First-principles data

Experimentally, NbC (Fm-3m) has a zone-centre TO phonon of 17 THz (zone-centre optical mode, TO and LO not distinguished). At the PBE0 level, cubic niobium carbide (remark: without LO-TO splitting) shows a top optical phonon of 549 cm-1.
Experimentally, Li4GeS4 (Pnma) has a band gap of 4.13 eV (orthorhombic). At the LAK level, lithium thiogermanate (Li4GeS4) (Pnma) (on the r2SCAN structure) shows a calculated band gap of 3.26 eV.
Measurements on YSb (Fm-3m) find a = 6.165 Å (NaCl type). According to revPBE, rock salt yttrium antimonide (Fm-3m) has a lattice constant a of 6.247 Å.
At the MS2 level, rock salt cesium fluoride (Fm-3m) shows a calculated least direct gap of 6.05 eV.
Experiment gives Na2In2GeS6 (Cc) a volume of 25.07 Å³/atom (293 K, diffraction). According to optB86b-vdW, Na2In2GeS6 (Cc) has a volume of 25.2 Å³/atom.
When NdN (Fm-3m) is measured, the volume is 16.90 Å³/atom (diffraction). At the vdW-DF3-opt2 level, NdN (Fm-3m) shows a volume of 16.9 Å³/atom.
According to revPBE+D3, pyrite-type rhodium diselenide (Pa-3) has an energy of formation of -0.46 eV/atom.
When WO2 (P21/c) is measured, the volume is 11.09 Å³/atom (diffraction). According to r2SCAN+rVV10, monoclinic WO2 (P21/c) has a volume of 11.0 Å³/atom.
Measurements on Ba5(BO3)3F (Pnma) find a volume of 16.12 Å³/atom (293 K, diffraction). According to BEEF-vdW, Ba5(BO3)3F (Pnma) has a volume of 16.9 Å³/atom.
According to rVV10, δ-dinickel silicide has an elastic constant C33 of 318 GPa, an elastic constant C44 of 50.4 GPa and an elastic constant C66 of 64.9 GPa.
When EuS (Fm-3m) is measured, the zone-centre TO phonon is 178.4 cm⁻¹ (cubic, IR measurement). According to BEEF-vdW, rock salt europium sulfide has a TO phonon at Γ of 177 cm⁻¹.
At the vdW-DF3-opt2 level, K3GdF6 (P21/c) shows a net moment of 0.70 μB/atom.
According to HSE06+D3, mercury chromium selenide (HgCr2Se4) (Fd-3m) (remark: D3 may have made this false) has an energy of formation of -0.83 eV/atom.
According to r2SCAN, perovskite KNiF3 (Pm-3m) has an elastic constant C33 of 164 GPa, an elastic constant C44 of 38.5 GPa and an elastic constant C66 of 38.5 GPa.
At the LAK level, K3CdB5O10 (P21/c) shows an energy of formation of -2.42 eV/atom.
As measured, Bi3O4Cl (C2/c) has an optical gap of 2.79 eV (at an unstated temperature, on a powder). At the BEEF-vdW level, Bi3O4Cl (C2/c) shows a calculated band gap of 2.57 eV.